Computed values

In11Ti5 (space group P4mm); LDA; computed band gap 0.00 eV
mercury(II) sulfide (HgS) (space group P3m1); HSE06; computed band gap 0.35 eV; vs lab value: HgS (P3121): band gap = 2.0 eV (red form)
Ba2InP2 (space group Cmc21); HSE06; computed band gap 0.00 eV
Br2Cl4KNiSb (space group C2); r2SCAN; computed band gap 1.81 eV
Co3Fe2Pt (space group P-3m1); WC; computed band gap 0.00 eV
CmCl3 (space group P6_3/m), +3.6% shear, axes [11-20] and [1-100]; r2SCANh; computed band gap 5.30 eV
Hf2Se7TeZr2 (space group Pm); r2SCAN+rVV10 (remark: doubtful: the gap is so narrow that the bands may be crossed or inverted); computed band gap 0.12 eV
Cu4SnSiS6 (space group Cm); r2SCAN+SOC (remark: doubtful: the gap is so narrow that the bands may be crossed or inverted); computed band gap 0.09 eV; vs lab value: Cu2Sn0.5Si0.5S3 (alloy, Cc): band gap = 1.4 eV
In2Ta3Ti3 (space group I4mm); r2SCAN+SOC; computed band gap 0.00 eV
carbon diselenide (CSe2) (space group Cmce), at 4 GPa; HSE06+D3(BJ); computed band gap 1.78 eV
Cu9GeIn2 (space group P4/mmm), biaxial ε_∥ = +2%, (110) plane; HISS+SOC; computed band gap 0.00 eV
Ag2Cs3I (space group P4/mmm), +3% [100] uniaxial strain; HSE06; computed band gap 0.43 eV
BaCu2SnGe (space group I4mm), -1.2% biaxial strain in the (001) plane; HSE06; computed band gap 0.00 eV
Cs2AgBiCl6 double perovskite (space group Fm-3m), -1.5% biaxial strain in the (001) plane; GW (G0W0 from r2SCAN); computed band gap 3.38 eV; vs lab value: unstrained Cs2AgBiCl6 (double perovskite, Fm-3m): band gap = 2.77 eV
KTaO3 (space group Pm-3m), -2% biaxial strain in the (110) plane; DD-PBE0; computed band gap 3.64 eV; vs lab value: unstrained KTaO3 (Pm-3m): band gap = 3.5 eV (powder, diffuse reflectance)
B12Nb (space group Fm-3m); HSE06; computed band gap 0.00 eV
Cu2MgSSe3Si (space group Cm); DD-r2SCANH; computed band gap 2.47 eV
lithium bismuthate (LiBiO3) (space group R3c); RS-DDH; computed band gap 1.83 eV; vs lab value: LiBiO3 (Pccn): optical gap = 1.7 eV (diffuse reflectance)
HfCo2NiGe2 (space group P-4m2), on the lattice of HfPd2NiGe2; r2SCAN; computed band gap 0.00 eV
Al4NiPt2Rh (space group Imm2), uniaxial ε_[010] = -2.4%, ε_⊥ = 0; HSEsol; computed band gap 0.00 eV
tetragonal InTe (space group I4/mcm), +2.4% uniaxial strain along [001]; PBEsol; computed band gap 0.00 eV; vs lab value: unstrained InTe (tetragonal TlSe-type, I4/mcm): band gap = 0.4 eV (77 K, scanning tunnelling spectroscopy)
Sn4SeS3 (space group Pm); HSE06; computed band gap 0.76 eV; vs lab value: SnS0.75Se0.25 (alloy, orthorhombic, Pnma): smallest direct gap = 1.2 eV (film, UV-Vis transmission)
Bi2PbSe2Te2 (space group P2/m); HSE06; computed band gap 0.80 eV
Ag3Al3Ba2SrY3 (space group Imm2); BLYP; computed band gap 0.00 eV
AlAs2In4P3 (space group Imm2), lattice parameters set to Ga4AlP3As2 values; PBE0; computed band gap 2.15 eV
rocksaline MgN2W, biaxial ε_∥ = +2%, (0001) plane; HSE06; computed band gap 1.13 eV
CaGeAs2O8 (space group C2/m); r2SCAN; computed band gap 3.39 eV
Sb2SrZr (space group R-3m); mBEEF; computed band gap 0.00 eV
polar orthorhombic hafnium(IV) oxide (space group Pca2_1), -0.75% [001] uniaxial strain; optB88-vdW; computed band gap 4.41 eV; vs lab value: unstrained HfO2 (phase not stated): band gap = 5.6 eV
chalcopyrite silver indium ditelluride, biaxial ε_∥ = -0.5%, (100) plane; HSEsol; computed band gap 0.87 eV; vs lab value: unstrained AgInTe2 (I-42d): band gap = 1.0 eV (approximate)
MgTe (space group F-43m), -3% uniaxial strain along [111]; HSE06; computed band gap 3.14 eV; vs lab value: unstrained MgTe (F-43m): band gap = 3.5 eV (quoted in the Experimental column of Table 1)
AlB3Sb4 (space group Amm2); r2SCAN+SOC (remark: doubtful: the gap is so narrow that the bands may be crossed or inverted); computed band gap 0.12 eV